Computed values

Formula & Space group & System & Functional & Result & lab value \\
\hline
lithium hexafluorosilicate & P4₂/m, tetragonal & - & PBEsol, harmonic & lowest Γ-point optical phonon frequency (PBEsol, negative if imaginary) 38 1/cm; highest Γ-point phonon frequency without LO-TO splitting (PBEsol) 817 1/cm; minimum phonon wavenumber over wave vectors that double the unit cell (DFT-PBEsol, negative when imaginary) 21 1/cm; PBEsol frequency of the most unstable phonon mode (negative, or 0 if no mode is unstable) 0 1/cm; ω_max (PBEsol phonons) 872 1/cm; average phonon frequency (PBEsol) 364 1/cm & - \\
V₂ZrMnO₈ & I4̄m2, tetragonal & - & PBEsol, harmonic & lowest Γ-point optical phonon frequency (PBEsol, negative if imaginary) 90 1/cm; highest Γ-point phonon frequency without LO-TO splitting (PBEsol) 946 1/cm; minimum phonon wavenumber over wave vectors that double the unit cell (DFT-PBEsol, negative when imaginary) 46 1/cm; PBEsol frequency of the most unstable phonon mode (negative, or 0 if no mode is unstable) 0 1/cm; ω_max (PBEsol phonons) 963 1/cm; average phonon frequency (PBEsol) 374 1/cm & - \\
GdPt4In & F-43m & - & PBEsol, harmonic & lowest Γ-point optical phonon frequency (PBEsol, negative if imaginary) -34 1/cm; highest Γ-point phonon frequency without LO-TO splitting (PBEsol) 244 1/cm; minimum phonon wavenumber over wave vectors that double the unit cell (DFT-PBEsol, negative when imaginary) -38 1/cm; PBEsol frequency of the most unstable phonon mode (negative, or 0 if no mode is unstable) -38 1/cm; ω_max (PBEsol phonons) 244 1/cm & - \\
NaHg2TiF6 & P-1 & element: Ti & harmonic phonons (PBEsol, with r2SCAN+U's Born charges) & lowest Γ-point optical phonon frequency (PBEsol, negative if imaginary) 27 1/cm; highest Γ-point phonon frequency without LO-TO splitting (PBEsol) 689 1/cm; minimum phonon wavenumber over wave vectors that double the unit cell (DFT-PBEsol, negative when imaginary) 12 1/cm; PBEsol frequency of the most unstable phonon mode (negative, or 0 if no mode is unstable) 0 1/cm; ω_max (PBEsol phonons) 743 1/cm; average phonon frequency (PBEsol) 228 1/cm & - \\
InTl₃Cl₆ & R3̄, rhombohedral & - & PBEsol, harmonic & lowest Γ-point optical phonon frequency (PBEsol, negative if imaginary) 34 1/cm; highest Γ-point phonon frequency without LO-TO splitting (PBEsol) 265 1/cm; minimum phonon wavenumber over wave vectors that double the unit cell (DFT-PBEsol, negative when imaginary) 6 1/cm; PBEsol frequency of the most unstable phonon mode (negative, or 0 if no mode is unstable) 0 1/cm; ω_max (PBEsol phonons) 273 1/cm; average phonon frequency (PBEsol) 104 1/cm & - \\
Ba2Sr2Ta2O9 & P-3m1 & - & PBEsol, harmonic & lowest Γ-point optical phonon frequency (PBEsol, negative if imaginary) -125 1/cm; highest Γ-point phonon frequency without LO-TO splitting (PBEsol) 831 1/cm; minimum phonon wavenumber over wave vectors that double the unit cell (DFT-PBEsol, negative when imaginary) -131 1/cm; PBEsol frequency of the most unstable phonon mode (negative, or 0 if no mode is unstable) -131 1/cm; ω_max (PBEsol phonons) 847 1/cm & - \\
NbBeB & P-6m2 & - & PBEsol, harmonic & lowest Γ-point optical phonon frequency (PBEsol, negative if imaginary) 409 1/cm; highest Γ-point phonon frequency without LO-TO splitting (PBEsol) 830 1/cm; minimum phonon wavenumber over wave vectors that double the unit cell (DFT-PBEsol, negative when imaginary) 200 1/cm; PBEsol frequency of the most unstable phonon mode (negative, or 0 if no mode is unstable) 0 1/cm; ω_max (PBEsol phonons) 859 1/cm; average phonon frequency (PBEsol) 490 1/cm & - \\
K2SiF6 & P-3m1 & - & PBEsol, harmonic & lowest Γ-point optical phonon frequency (PBEsol, negative if imaginary) 73 1/cm; highest Γ-point phonon frequency without LO-TO splitting (PBEsol) 703 1/cm; minimum phonon wavenumber over wave vectors that double the unit cell (DFT-PBEsol, negative when imaginary) 24 1/cm; PBEsol frequency of the most unstable phonon mode (negative, or 0 if no mode is unstable) 0 1/cm; ω_max (PBEsol phonons) 788 1/cm; average phonon frequency (PBEsol) 304 1/cm & K2SiF6 (cubic, Fm-3m): highest zone-centre phonon = 722 cm⁻¹ (powder, infrared and INS) \\
Zr9Be8Si4Te3 & P-62m & - & PBEsol, harmonic & lowest Γ-point optical phonon frequency (PBEsol, negative if imaginary) 115 1/cm; highest Γ-point phonon frequency without LO-TO splitting (PBEsol) 701 1/cm; minimum phonon wavenumber over wave vectors that double the unit cell (DFT-PBEsol, negative when imaginary) 66 1/cm; PBEsol frequency of the most unstable phonon mode (negative, or 0 if no mode is unstable) 0 1/cm; ω_max (PBEsol phonons) 701 1/cm; average phonon frequency (PBEsol) 310 1/cm & - \\
cesium telluride & Fm3̄m, cubic & - & PBEsol, harmonic & lowest Γ-point optical phonon frequency (PBEsol, negative if imaginary) 54 1/cm; highest Γ-point phonon frequency without LO-TO splitting (PBEsol) 74 1/cm; minimum phonon wavenumber over wave vectors that double the unit cell (DFT-PBEsol, negative when imaginary) 25 1/cm; PBEsol frequency of the most unstable phonon mode (negative, or 0 if no mode is unstable) 0 1/cm; ω_max (PBEsol phonons) 97 1/cm; average phonon frequency (PBEsol) 53 1/cm & - \\
ordered K₁.₅Na₀.₅O & Ibam, orthorhombic & element: Na & PBEsol, harmonic & lowest Γ-point optical phonon frequency (PBEsol, negative if imaginary) 46 1/cm; highest Γ-point phonon frequency without LO-TO splitting (PBEsol) 324 1/cm; minimum phonon wavenumber over wave vectors that double the unit cell (DFT-PBEsol, negative when imaginary) 36 1/cm; PBEsol frequency of the most unstable phonon mode (negative, or 0 if no mode is unstable) 0 1/cm; ω_max (PBEsol phonons) 369 1/cm; average phonon frequency (PBEsol) 173 1/cm & - \\
RbAl2F7 & P4/mmm & - & PBEsol, harmonic & lowest Γ-point optical phonon frequency (PBEsol, negative if imaginary) 69 1/cm; highest Γ-point phonon frequency without LO-TO splitting (PBEsol) 703 1/cm; minimum phonon wavenumber over wave vectors that double the unit cell (DFT-PBEsol, negative when imaginary) -57 1/cm; PBEsol frequency of the most unstable phonon mode (negative, or 0 if no mode is unstable) -57 1/cm; ω_max (PBEsol phonons) 778 1/cm & - \\
Li₂MgC₂O₆ & P1̄, triclinic & - & PBEsol, harmonic & lowest Γ-point optical phonon frequency (PBEsol, negative if imaginary) 129 1/cm; highest Γ-point phonon frequency without LO-TO splitting (PBEsol) 1477 1/cm; minimum phonon wavenumber over wave vectors that double the unit cell (DFT-PBEsol, negative when imaginary) 57 1/cm; PBEsol frequency of the most unstable phonon mode (negative, or 0 if no mode is unstable) 0 1/cm; ω_max (PBEsol phonons) 1617 1/cm; average phonon frequency (PBEsol) 563 1/cm & - \\
CdCsAs & P6₃/mmc, hexagonal & element: Cs & PBEsol, harmonic & lowest Γ-point optical phonon frequency (PBEsol, negative if imaginary) 36 1/cm; highest Γ-point phonon frequency without LO-TO splitting (PBEsol) 188 1/cm; minimum phonon wavenumber over wave vectors that double the unit cell (DFT-PBEsol, negative when imaginary) 21 1/cm; PBEsol frequency of the most unstable phonon mode (negative, or 0 if no mode is unstable) 0 1/cm; ω_max (PBEsol phonons) 205 1/cm; average phonon frequency (PBEsol) 90 1/cm & - \\
AcRa₂SbO₆ & R3̄, rhombohedral & - & PBEsol, harmonic & lowest Γ-point optical phonon frequency (PBEsol, negative if imaginary) 32 1/cm; highest Γ-point phonon frequency without LO-TO splitting (PBEsol) 686 1/cm; minimum phonon wavenumber over wave vectors that double the unit cell (DFT-PBEsol, negative when imaginary) 40 1/cm; PBEsol frequency of the most unstable phonon mode (negative, or 0 if no mode is unstable) 0 1/cm; ω_max (PBEsol phonons) 686 1/cm; average phonon frequency (PBEsol) 256 1/cm & - \\
shandite-type Tl₂Ni₃S₂ & - & element: Ni & PBEsol, harmonic & lowest Γ-point optical phonon frequency (PBEsol, negative if imaginary) 57 1/cm; highest Γ-point phonon frequency without LO-TO splitting (PBEsol) 394 1/cm; minimum phonon wavenumber over wave vectors that double the unit cell (DFT-PBEsol, negative when imaginary) 42 1/cm; PBEsol frequency of the most unstable phonon mode (negative, or 0 if no mode is unstable) 0 1/cm; ω_max (PBEsol phonons) 403 1/cm; average phonon frequency (PBEsol) 177 1/cm & - \\
ordered Na₀.₂Li₀.₈F & I4/m, tetragonal & - & PBEsol, harmonic & lowest Γ-point optical phonon frequency (PBEsol, negative if imaginary) 108 1/cm; highest Γ-point phonon frequency without LO-TO splitting (PBEsol) 483 1/cm; minimum phonon wavenumber over wave vectors that double the unit cell (DFT-PBEsol, negative when imaginary) 117 1/cm; PBEsol frequency of the most unstable phonon mode (negative, or 0 if no mode is unstable) 0 1/cm; ω_max (PBEsol phonons) 603 1/cm; average phonon frequency (PBEsol) 283 1/cm & - \\
tetragonal CaTiO3 & I4/mcm & - & PBEsol, harmonic & lowest Γ-point optical phonon frequency (PBEsol, negative if imaginary) -105 1/cm; highest Γ-point phonon frequency without LO-TO splitting (PBEsol) 828 1/cm; minimum phonon wavenumber over wave vectors that double the unit cell (DFT-PBEsol, negative when imaginary) -89 1/cm; PBEsol frequency of the most unstable phonon mode (negative, or 0 if no mode is unstable) -105 1/cm; ω_max (PBEsol phonons) 830 1/cm & - \\
Ba(OH)₂·H₂O & Pm, monoclinic & - & PBEsol, harmonic & lowest Γ-point optical phonon frequency (PBEsol, negative if imaginary) 88 1/cm; highest Γ-point phonon frequency without LO-TO splitting (PBEsol) 3678 1/cm; minimum phonon wavenumber over wave vectors that double the unit cell (DFT-PBEsol, negative when imaginary) -104 1/cm; PBEsol frequency of the most unstable phonon mode (negative, or 0 if no mode is unstable) -104 1/cm; ω_max (PBEsol phonons) 3683 1/cm & - \\
Sr2N & P-3m1 & - & PBEsol, harmonic & lowest Γ-point optical phonon frequency (PBEsol, negative if imaginary) 101 1/cm; highest Γ-point phonon frequency without LO-TO splitting (PBEsol) 359 1/cm; minimum phonon wavenumber over wave vectors that double the unit cell (DFT-PBEsol, negative when imaginary) 9 1/cm; PBEsol frequency of the most unstable phonon mode (negative, or 0 if no mode is unstable) 0 1/cm; ω_max (PBEsol phonons) 404 1/cm; average phonon frequency (PBEsol) 178 1/cm & - \\
Pb₂Pd₃Ba & P6/mmm, hexagonal & - & PBEsol, harmonic & lowest Γ-point optical phonon frequency (PBEsol, negative if imaginary) -40 1/cm; highest Γ-point phonon frequency without LO-TO splitting (PBEsol) 159 1/cm; minimum phonon wavenumber over wave vectors that double the unit cell (DFT-PBEsol, negative when imaginary) -34 1/cm; PBEsol frequency of the most unstable phonon mode (negative, or 0 if no mode is unstable) -40 1/cm; ω_max (PBEsol phonons) 178 1/cm & - \\
TaInSr₂O₆ & Fm3̄m, cubic & - & PBEsol, harmonic & lowest Γ-point optical phonon frequency (PBEsol, negative if imaginary) -176 1/cm; highest Γ-point phonon frequency without LO-TO splitting (PBEsol) 865 1/cm; minimum phonon wavenumber over wave vectors that double the unit cell (DFT-PBEsol, negative when imaginary) -164 1/cm; PBEsol frequency of the most unstable phonon mode (negative, or 0 if no mode is unstable) -176 1/cm; ω_max (PBEsol phonons) 865 1/cm & - \\
TiBa₃S₅ & I4/mcm, tetragonal & element: Ba & PBEsol, harmonic & lowest Γ-point optical phonon frequency (PBEsol, negative if imaginary) 45 1/cm; highest Γ-point phonon frequency without LO-TO splitting (PBEsol) 468 1/cm; minimum phonon wavenumber over wave vectors that double the unit cell (DFT-PBEsol, negative when imaginary) 23 1/cm; PBEsol frequency of the most unstable phonon mode (negative, or 0 if no mode is unstable) 0 1/cm; ω_max (PBEsol phonons) 493 1/cm; average phonon frequency (PBEsol) 168 1/cm & - \\
UAsS & P4/nmm, tetragonal & - & PBEsol, harmonic & lowest Γ-point optical phonon frequency (PBEsol, negative if imaginary) 74 1/cm; highest Γ-point phonon frequency without LO-TO splitting (PBEsol) 295 1/cm; minimum phonon wavenumber over wave vectors that double the unit cell (DFT-PBEsol, negative when imaginary) 49 1/cm; PBEsol frequency of the most unstable phonon mode (negative, or 0 if no mode is unstable) 0 1/cm; ω_max (PBEsol phonons) 303 1/cm; average phonon frequency (PBEsol) 179 1/cm & - \\